Q: What does DFT (PBEsol) give for CuGaGe2O6 in R3, no. 146 (using the CuGaSn2O6 cell parameters) (remark: without LO-TO splitting)?
A: The highest optical phonon frequency at Γ is 551 cm-1.

Q: What does DFT (PBEsol) give for Ir2CuAl4 in R-3m (+1.5% shear strain between [1-100] and [11-20]) (remark: without LO-TO splitting)?
A: The highest optical phonon frequency at Γ is 369 cm-1.

Task: estimate the HSE06 hybrid DFT result for V7Cr in I4/mmm, no. 139 (remark: without LO-TO splitting).
Answer: highest optical phonon frequency at Γ 285 cm-1

Q: What does rev-vdW-DF2 give for In2Al2As3Sb in R3m, no. 160 (remark: without LO-TO splitting)?
A: The highest optical phonon frequency at Γ is 340 cm-1.

Q: What does PET-MAD-S 1.6 (machine-learned potential) give for YZrAg2 in Amm2 (remark: without LO-TO splitting)?
A: The highest optical phonon frequency at Γ is 170 cm-1.

Q: What does PET-OMat-S (machine-learned potential) give for Co2Sn3Pb in Fmm2, no. 42 (remark: without LO-TO splitting)?
A: The highest optical phonon frequency at Γ is 198 cm-1.

Task: estimate the HSE06+D3(BJ) result for Sr4AgAs in P2/m, no. 10 (using the Ba4AgAs cell parameters) (remark: without LO-TO splitting).
Answer: highest optical phonon frequency at Γ 133 cm-1

Task: estimate the r2SCAN meta-GGA result for pyrite FeS2 in Pa-3, no. 205 (at p = 5 GPa) (remark: without LO-TO splitting).
Answer: highest optical phonon frequency at Γ 465 cm-1
In the lab, FeS2 (pyrite, cubic, Pa-3) at ambient pressure shows a highest zone-centre phonon of 430 cm⁻¹ (single crystal, 300 K, micro-Raman).

Q: What does HSE06 hybrid DFT give for CaAl2Se4 in Cccm, no. 66 (remark: without LO-TO splitting)?
A: The highest optical phonon frequency at Γ is 439 cm-1.

Q: What does DFT (PBEsol) give for Cs5AuCl4 in I4/mmm, no. 139 (remark: without LO-TO splitting)?
A: The highest optical phonon frequency at Γ is 135 cm-1.

Q: What does rVV10 give for CuC4N2H4Cl2 in C2/m, no. 12 (at p = 3 GPa) (remark: without LO-TO splitting)?
A: The highest optical phonon frequency at Γ is 3161 cm-1.

Q: What does DFT (PBEsol) give for Ti2GeC in R3m, no. 160 (remark: without LO-TO splitting)?
A: The highest optical phonon frequency at Γ is 651 cm-1.

Q: What does rVV10 give for In2ZrF6 in P-3m1, no. 164 (remark: without LO-TO splitting)?
A: The highest optical phonon frequency at Γ is 546 cm-1.

Task: estimate the GFN1-xTB (tight binding) result for In2Ga2As3Sb in P3m1, no. 156 (+1% biaxial strain in (0001), no Poisson relaxation) (remark: without LO-TO splitting).
Answer: highest optical phonon frequency at Γ 240 cm-1

Q: What does DFT (PBEsol) give for HfPd6Zn in P4/mmm, no. 123 (remark: without LO-TO splitting)?
A: The highest optical phonon frequency at Γ is 216 cm-1.

Q: What does HSE06+D3(BJ) give for HfNb2Te6 in P-31m, no. 162 (remark: without LO-TO splitting)?
A: The highest optical phonon frequency at Γ is 258 cm-1.

Q: What does rev-vdW-DF2 give for AuNCO in Cmcm, no. 63 (remark: without LO-TO splitting)?
A: The highest optical phonon frequency at Γ is 2176 cm-1.

Q: What does r2SCAN meta-GGA give for BeZnSe2 in Pmc21 (remark: without LO-TO splitting)?
A: The highest optical phonon frequency at Γ is 518 cm-1.

Q: What does r2SCAN meta-GGA give for MgLi2SnTe4 in I-4, no. 82 (at p = 2 GPa) (remark: without LO-TO splitting)?
A: The highest optical phonon frequency at Γ is 362 cm-1.

Q: What does PET-OMat-S (machine-learned potential) give for L12 CrPt3 in Pm-3m, no. 221 (+0.75% isotropic strain within the (110) plane) (remark: without LO-TO splitting)?
A: The highest optical phonon frequency at Γ is 198 cm-1.

Q: What does r2SCAN meta-GGA give for ordered Cd0.5Hg0.5Se in Cm, no. 8 (+0.75% isotropic strain within the (001) plane) (remark: without LO-TO splitting)?
A: The highest optical phonon frequency at Γ is 179 cm-1.

Q: What does r2SCAN+D3(BJ) give for 1T-VSe2 (sheared by +4.5% between the [1-100] and [11-20] axes) (remark: without LO-TO splitting)?
A: The highest optical phonon frequency at Γ is 314 cm-1.

Task: estimate the DFT (PBEsol) result for Sc3CuO6 in P-1, no. 2 (+3% biaxial strain in (010), no Poisson relaxation) (remark: without LO-TO splitting).
Answer: highest optical phonon frequency at Γ 631 cm-1

Task: estimate the r2SCAN meta-GGA result for Sr2PtAu in Amm2, no. 38 (remark: without LO-TO splitting).
Answer: highest optical phonon frequency at Γ 141 cm-1